Simulation summary

1. aluminum oxide in Pbcn, orthorhombic: HSE06 hybrid DFT calculated band gap 7.50 eV; vs measured: Al2O3 (sapphire, R-3c): band gap 9.0 eV (300 K)
2. ordered Ga0.75Al0.25As in I-42m, tetragonal: r2SCAN meta-GGA calculated least direct gap 1.34 eV; vs measured: Ga0.75Al0.25As (alloy, F-43m): band gap 1.81 eV (film, 300 K, direct, reflectivity)
3. CaLa2Ni6 in P6/mmm, interstitial He: r2SCAN meta-GGA binding energy of one added He atom -1.67 eV, volume that one added He atom takes up 5.8 Å³, change of the cell's net moment with one He atom added 0.01 μB
4. Pb2CoWO6 in C2/m, (10-1) surface: band alignment (HSE06, as a correction to r2SCAN+rVV10) limiting barrier from InP by HSE06 0.69 eV, barrier for holes from InP by HSE06 at the most stable face 0.69 eV, barrier for electrons from InP by HSE06 at the most stable face 0.71 eV
5. AuTi5N4 in R-3m, neutral N vacancy: r2SCAN meta-GGA change of the net moment by a vacancy 0.00 μB
6. CuGaSeS in I2_12_12_1, orthorhombic, iron incorporated on the gallium sublattice: r2SCAN, against HSE06's band edges defect's acceptor level, above the valence-band top 1.03 eV, defect's deepest level, from the nearer band edge 0.72 eV
7. tricalcium disilicate in P2_1/c, monoclinic: r2SCAN meta-GGA density 2.98 g/cm³, energy above competing phases 5 meV/atom, cohesive energy 6.26 eV/atom; vs measured: density 2.99 g/cm³ (rankinite, from X-ray cell)
8. double perovskite Ca2AlNbO6, (111) surface plane: r2SCAN meta-GGA surface energy 1.51 J/m²
9. BiAlTeO6 in P312: HSE06 hybrid DFT magnetic moment 0.00 μB per atom
10. ordered BeSiAs0.5P1.5 in C2, monoclinic, copper incorporated on the silicon sublattice: the study of a defect (r2SCAN, against HSE06's band edges) defect's formation energy in mid-gap, under the growth that favours it 1.99 eV, defect's formation energy in mid-gap on its cheapest site, under the growth that favours it 1.99 eV
11. TmWC2 in Pnma, (101) surface: r2SCAN meta-GGA work function 2.82 eV
12. Sc2AsS in P63/mmc, (10-11) surface: r2SCAN meta-GGA surface energy 1.11 J/m²
13. distrontium germanide in Pnma, orthorhombic: vdW-DF-cx volume 32.4 Å³ per atom; vs measured: volume 33.67 Å³/atom (diffraction)
14. BaInP in Pnma, orthorhombic: r2SCAN meta-GGA bulk modulus 30 GPa
15. BaV4O10 in P-1, triclinic: r2SCAN+U bulk modulus 98 GPa
16. Y4HfN5 in I4, (130) surface: r2SCAN meta-GGA work function 1.74 eV
17. HfZr2N4 in Pnma, orthorhombic: r2SCAN+rVV10 magnetic moment 0.00 μB per atom
18. WNi4 in I4/m, (231) surface, no spin: r2SCAN meta-GGA surface energy 2.86 J/m²
19. Sr4AlTaO8 in Cmmm, orthorhombic, ion: O, by: vacancy, directions: 1: r2SCAN (on a learned potential's structures, which DFT didn't relax again where its forces were small, with any size correction from that potential's own relaxations) migration barrier for O by vacancies along the easiest path 1.05 eV
20. Fe4Ti2O9 in Cc, monoclinic, (10-1) surface plane: r2SCAN meta-GGA surface energy 1.05 J/m²
21. SrPd4Te2 in P4_2/mnm, tetragonal, (211) surface plane: r2SCAN meta-GGA surface energy 0.70 J/m²
22. RaSm2Mo4O16 in C2/c, monoclinic: HSE06 hybrid DFT (remark: 4f moments left out) magnetic moment 0.00 μB per atom
23. spinel cobalt rhodite, (311) surface plane: r2SCAN meta-GGA surface energy 1.73 J/m²
24. AlGeO3 in P-31m, trigonal, (0001) surface plane: band alignment in G0W0 (on r2SCAN's bands) ionisation energy by G0W0 at the most stable face 8.03 eV, electron affinity by G0W0 at the most stable face 1.69 eV
25. Ti2SiC MAX phase, isolated Hg impurity: DFT (PBEsol) heat of solution of Hg on Si's site 0.90 eV, heat of solution of Hg on Si's site at saturation 0.90 eV, change of volume by one atom of Hg on Si's site 8.3 Å³
26. Y16RuW7O48 in P1, triclinic: r2SCAN meta-GGA volume 13.0 Å³ per atom
27. SrRh4As3 in P4/mmm: r2SCAN meta-GGA shear modulus 49 GPa, Young's modulus 129 GPa
28. Ba2CuScO4 in P4/mmm: r2SCAN+U elongation of the equilibrium shape 1.19, flatness of the equilibrium shape 1, share of the equilibrium shape on its main form of face 46 %, mean surface energy of the equilibrium shape 0.94 J/m², formation energy of a 5 nm particle -2.745 eV per atom, sphericity of the equilibrium shape 0.95
29. Mn2Sb3O6Br in P2/c, monoclinic: r2SCAN+U+rVV10 calculated band gap 2.58 eV
30. Ca7Zr4ReO16 in P1, triclinic: r2SCAN meta-GGA density 4.86 g/cm³, energy above competing phases 150 meV/atom, cohesive energy 6.42 eV/atom
31. sulvanite-type copper tantalum telluride, neutral tellurium-site vacancy: r2SCAN+rVV10 change of the net moment by a vacancy 0.00 μB
32. Cd3BeSe4 in I-42m, tetragonal, neutral selenium-site vacancy: r2SCAN+rVV10 change of the net moment by a vacancy 0.00 μB